Computed values

compound & symmetry & case & theory & remark & average volume per atom [Å3/atom] & experiment \\
\hline
Sc2ZrNiCu2Al3 & Amm2 & +0.75% biaxial strain in the (100) plane & r2SCAN+rVV10 & - & 16.2 & - \\
orthorhombic Nb$_{5}$Ag$_{3}$ & No. 35 & - & hybrid DFT (HSE06) & - & 17.6 & - \\
AgAlTiS4 & C2 & - & DFT (r2SCAN) & - & 23.0 & - \\
TlSe-type In$_{0.5}$Ga$_{0.5}$Te & No. 140 & +2% uniaxial strain along [100] & DFT (PBEsol) & - & 28.8 & - \\
orthorhombic RbZnAuTe$_{2}$ & No. 67 & +2.4% biaxial strain in the (010) plane & DFT (PBEsol) & - & 33.0 & - \\
Mn3As & P6322 & - & DFT (PBEsol) & not the ground state & 14.1 & - \\
K2NiF4-type Ca2GeO4 & I4/mmm & -0.75% biaxial strain in the (001) plane & PET-OMat-S (machine-learned potential) & - & 12.0 & unstrained Ca2GeO4 (Pnma): volume 14.46 Å³/atom (295 K, diffraction) \\
tetragonal AgCuCdSiTe$_{4}$ & No. 82 & - & hybrid DFT (HSE06) & - & 29.9 & - \\
C6H4F4Br2P2 & P-1 & - & DFT (LDA) & - & 14.0 & - \\
hexagonal U$_{2}$Nb & No. 191 & - & PET-OMat-S (machine-learned potential) & - & 19.3 & - \\
tetragonal Y$_{2}$Sc$_{2}$O & No. 123 & at 2 GPa & rev-vdW-DF2 & - & 20.6 & - \\
trigonal ThCu$_{2}$Sb$_{2}$ & No. 164 & - & DFT (PBEsol) & - & 22.7 & - \\
tetragonal CaWO$_{4}$ & No. 88 & +1.5% uniaxial strain along [001] & MACE-MPA-0 (machine-learned potential) & - & 13.8 & unstrained CaWO4 (I41/a): volume 13.03 Å³/atom (diffraction) \\
Zr2Sn & I4/mmm & - & OFR2 & - & 22.4 & - \\
monoclinic PbMgAsO$_{4}$F & No. 15 & - & DFT (r2SCAN) & - & 13.3 & - \\
tetragonal Cu$_{3}$CS$_{4}$ & No. 121 & +1% uniaxial strain along [001] & r2SCAN+D3(BJ)-ATM & - & 15.2 & - \\
tetragonal Ti$_{4}$O$_{5}$ & No. 87 & - & hybrid DFT (HSE06) & - & 9.9 & - \\
triclinic Ag$_{2}$HgGeSOTe$_{2}$ & No. 1 & -1% biaxial strain in the (001) plane & optPBE-vdW & - & 24.9 & - \\
cubic MgPt$_{2}$ & No. 227 & - & DFT (r2SCAN) & - & 17.2 & - \\
tetragonal WCo$_{2}$Ni & No. 123 & -1.2% uniaxial strain along [001] & BEEF-vdW & - & 11.8 & - \\
CuFeO2 & C2/m & - & vdW-DF-cx & - & 11.0 & CuFeO2 (R-3m): volume 11.41 Å³/atom (diffraction) \\
monoclinic Sr$_{2}$IrInO$_{6}$ & No. 12 & +1.5% biaxial strain in the (001) plane & MACE-MPA-0 (machine-learned potential) & - & 13.8 & - \\
cubic BaSrNiSbO$_{6}$ & No. 216 & +2% biaxial strain in the (001) plane & PET-MAD-S 1.6 (machine-learned potential) & - & 12.8 & - \\
orthorhombic Ti$_{6}$TaAl$_{5}$ & No. 65 & - & EAM (force field) & - & 18.1 & - \\